1. tetragonal dilithium tetraborate in I4₁cd: RPBE (remark: it relaxed far from the starting structure) calculated VBM–CBM gap 5.7 eV [expt.: optical gap 7.3 eV (absorption edge)]
2. monoclinic InSb₂S₄Cl in C2/m: HSEsol calculated VBM–CBM gap 2.2 eV [expt.: band gap 1.8 eV (UV-vis diffuse reflectance)]
3. CsAg5Te3 in P42/mnm: PBE0 calculated VBM–CBM gap 1.4 eV
4. rhombohedral gadolinium ferroborate in R32: r²SCAN0 calculated VBM–CBM gap 5.3 eV
5. triclinic K₂Au₂SnS₄ in P1̄, on the r2SCAN+rVV10 structure: PBE0 calculated VBM–CBM gap 3.4 eV [expt.: band gap 2.75 eV (triclinic)]
6. tetragonal holmium orthophosphate in I4₁/amd: r²SCANh (remark: 4f levels left out) calculated VBM–CBM gap 7.8 eV
7. monoclinic BaAl₄Se₇ in Pc: DFT-HSE06 calculated VBM–CBM gap 3.5 eV
8. spinel mercury chromium selenide: vdW-DF3-opt2 calculated VBM–CBM gap 0.0 eV [expt.: optical gap 0.84 eV (spinel, 298 K)]
9. tetragonal Li₂PbGeS₄ in I4̄2m: BLYP calculated VBM–CBM gap 1.9 eV [expt.: band gap 2.41 eV (tetragonal)]
10. NaInO2 in R-3m: revTPSS calculated VBM–CBM gap 2.1 eV [expt.: band gap 3.9 eV (rhombohedral delafossite, powder, diffuse reflectance spectroscopy)]
11. green phase BaYb₂CuO₅: r²SCANh calculated VBM–CBM gap 2.4 eV
12. tetragonal cobalt(II) antimonate in P4₂/mnm: MS2 calculated VBM–CBM gap 0.2 eV [expt.: optical gap 1.82 eV (powder, UV-visible spectroscopy)]